Calculated properties

compound & space group & case & functional & atomic volume [A^3/atom] & measured \\
\hline
HgSnSTe & C2/m, No. 12 & - & SevenNet-l3i5 (machine-learned potential) & 26.8 & - \\
AuNbF$_{6}$ & Fm$\bar{3}$m, No. 225 & - & PBE0 & 21.8 & - \\
Sn$_{2}$Pb$_{3}$Si$_{3}$ & Amm2, No. 38 & - & r²SCAN+SOC & 31.0 & - \\
Co$_{2}$AlSi & Immm, No. 71 & - & MACE-MPA-0 (machine-learned potential) & 10.8 & - \\
MgZnO2 & P63mc & - & r²SCAN & 11.8 & - \\
SnGeSSe & Pmmn & at 1 GPa & BEEF-vdW & 25.1 & - \\
Hf$_{2}$SnZrSe$_{8}$ & P3m1, No. 156 & - & rVV10 & 26.2 & - \\
GeSi$_{2}$ & I$\bar{4}$m2, No. 119 & - & r²SCAN & 20.9 & - \\
CaMgSi (calcium magnesium silicide) & P4/nmm, No. 129 & - & LDA & 22.1 & CaMgSi (Pnma): volume = 22.93 Å³/atom (296 K, diffraction) \\
LaH$_{2}$Br & R$\bar{3}$m, No. 166 & at 6 GPa & HSE06+D3 & 16.3 & - \\
Mg$_{3}$ZnSe$_{4}$ & Amm2, No. 38 & +1% biaxial strain in the (010) plane & optPBE-vdW & 27.6 & - \\
C54 RuAl$_{2}$ & - & +0.75% uniaxial strain along [010] & GGA-PBEsol & 13.8 & - \\